When LiCuGa₂Se₂S₂ (space group C2, monoclinic) is calculated with PET-OMat-S (machine-learned potential), the V/N is 21.2 A^3/atom.
When ZnInAsTe (space group R3m, rhombohedral) is calculated with PBEsol, the V/N is 28.1 A^3/atom.
When Sc4Te3SeS3 (space group C2) is calculated with r2SCAN+SOC, the V/N is 24.3 A^3/atom.
We ran PBEsol on AuCu₂SbS₄ (space group I-42m, tetragonal) (+2% uniaxial strain along [001]) and found that its V/N is 20.2 A^3/atom.
When RbSnAlF6 (space group P1) is calculated with AM05, the V/N is 16.2 A^3/atom.
We ran HSE06 on MnAuGa (space group P6₃/mmc, hexagonal) (remark: doubtful) and found that its V/N is 17.0 A^3/atom.
We ran r2SCAN on antifluorite Li₂Te and found that its V/N is 23.0 A^3/atom. Experiment gives it a volume of 22.93 Å³/atom (diffraction).
We ran PBEsol on Sc₂TiB₆ (space group P6/mmm, hexagonal) and found that its V/N is 9.3 A^3/atom.
When Ti₆RuAlC₄ (space group P-6m2, hexagonal) is calculated with PBEsol, the V/N is 12.0 A^3/atom.
When MgTaIrZn (space group F-43m, cubic) is calculated with PET-OMAD-S (machine-learned potential), the V/N is 15.4 A^3/atom.
When Ti₂PtCuAl₄ (space group Amm2, orthorhombic) is calculated with r2SCAN, the V/N is 15.5 A^3/atom.
We ran r2SCAN+D3(BJ) on ordered Cs₁.₅Rb₀.₅S (space group P-4m2, tetragonal) and found that its V/N is 42.9 A^3/atom.